Computed values

PBEsol gives TaNbMo2 (space group P2/m) a density of states within about 0.2 eV of the Fermi energy of 0.643 states/eV per atom and a mean carrier speed at the Fermi energy of 6.198 10⁵ m/s.
Experiment gives ZnS0.5Te0.5 (alloy) a band gap of 2.36 eV. AM05 predicts that STeZn2 (space group P-4m2) has a calculated energy band gap of 1.22 eV.
r²SCAN gives AgLu2Tl (space group Fm-3m) (remark: doubtful: the pseudopotential, basis or grid may have caused an error) a min. optical phonon freq. at Γ (imag. as negative) of 66.72 1/cm.
LDA gives Si7Sn (space group P-43m) a Voigt–Reuss–Hill shear modulus of 57.82 GPa, a Hill-averaged Young's modulus of 142.2 GPa, a second-order elastic constant C11 of 146.5 GPa, a second-order elastic constant C12 of 58.18 GPa, a second-order elastic constant C44 of 69.25 GPa and a Hill-averaged Poisson ratio of 0.230.
PBE+U predicts that Ca2FeNbO6 (space group P21/m) has a cell volume per atom of 12.1 A^3/atom.
WC predicts that LaPtSb (space group P-6m2) has a density of states within about 0.2 eV of the Fermi energy of 0.446 states/eV per atom and a mean carrier speed at the Fermi energy of 3.769 10⁵ m/s.
In experiments on SnO2 (P42/mnm), the volume is 11.91 Å³/atom (diffraction). PET-OMat-S+D3(BJ) (machine-learned potential) gives rutile SnO2 (space group P42/mnm) a cell volume per atom of 12.4 A^3/atom.
r²SCAN gives GaAlP2 (space group P3m1) a directionally averaged hole effective mass (harmonic mean) of 0.347 m_0.
LDA gives AsGa2P (space group P3m1) a cell volume per atom of 20.8 A^3/atom.
PET-OMat-S (machine-learned potential) gives GeMoSi3Ta (space group P4mm) a min. optical phonon freq. at Γ (imag. as negative) of 137.5 1/cm.
SCAN gives a two-dimensional crystal of SSeSn2 (uniaxially strained by +2.4% along a shortest lattice vector, transverse dimensions unchanged) an E_vac − E_CBM of 3.37 eV.
MACE-MPA-0+D3(BJ) (machine-learned potential) gives N5Sc4Y (space group R-3m) (-1% [0001] uniaxial strain) an energy difference ΔE with respect to the unstrained lattice of 1.469 meV/atom and a σ (uniaxial, tension positive) of -3.970 GPa.
PET-MAD-S 1.6 (machine-learned potential) predicts that CMgSSn (space group R3m) has a cell volume per atom of 20.5 A^3/atom.
PET-OMat-S (machine-learned potential) predicts that AlGaInSb3 (space group Imm2) (remark: without LO-TO splitting) has a maximum zone-center phonon frequency (no LO-TO splitting) of 306 1/cm.
rev-vdW-DF2 gives BiMnO2S (space group Fmm2) a cell volume per atom of 14.4 A^3/atom.
PBE gives Ag3Ni (space group Pmm2) a density of states within about 0.2 eV of the Fermi energy of 0.619 states/eV per atom.
PBE+D3(BJ) predicts that rhombohedral molybdenum disulfide (+3.6% [11-20] uniaxial strain, lateral dimensions fixed) has an energy difference ΔE with respect to the unstrained lattice of 14.31 meV/atom and a σ (uniaxial, tension positive) of 7.339 GPa.
r²SCAN gives In2Ni3Sb2 (space group Cm) (ε_biax = +3% in the (010) plane, all other strains zero) a density of states within about 0.2 eV of the Fermi energy of 0.461 states/eV per atom.
PET-OMAD-S (machine-learned potential) gives AuCoSi4 (space group R-3m) (biaxially strained by +0.8% in the (10-10) plane) a cell volume per atom of 14.9 A^3/atom.
HSE06 gives GeSi5 (space group I-4m2) (at 1 GPa) a calculated lowest direct band-gap energy E_dir of 1.187 eV.
PBE predicts that CrGe2Sc (space group Cmcm) (remark: doubtful: it includes the strain energy of another functional's geometry) has a formation energy per atom of -0.15 eV/atom.
PBE predicts that Br4Tl2Zn (space group P2_1) has a formation energy per atom of -0.99 eV/atom.
Experimentally, unstrained CuGaO2 (Pna21) has a band gap of 1.47 eV (powder, diffuse reflectance absorption edge). HSEsol predicts that 2H-copper gallium oxide (biaxially strained by +3% in the (0001) plane) has a calculated lowest direct band-gap energy E_dir of 3.566 eV.
PBE predicts that B2CoFe (space group Pmn2_1) (biaxially strained by +3% in the (001) plane) has a density of states within about 0.2 eV of the Fermi energy of 0.620 states/eV per atom, an electron spin polarization in an energy window around EF of -67.26 % and a maximum local spin moment of 1.215 Bohr magnetons.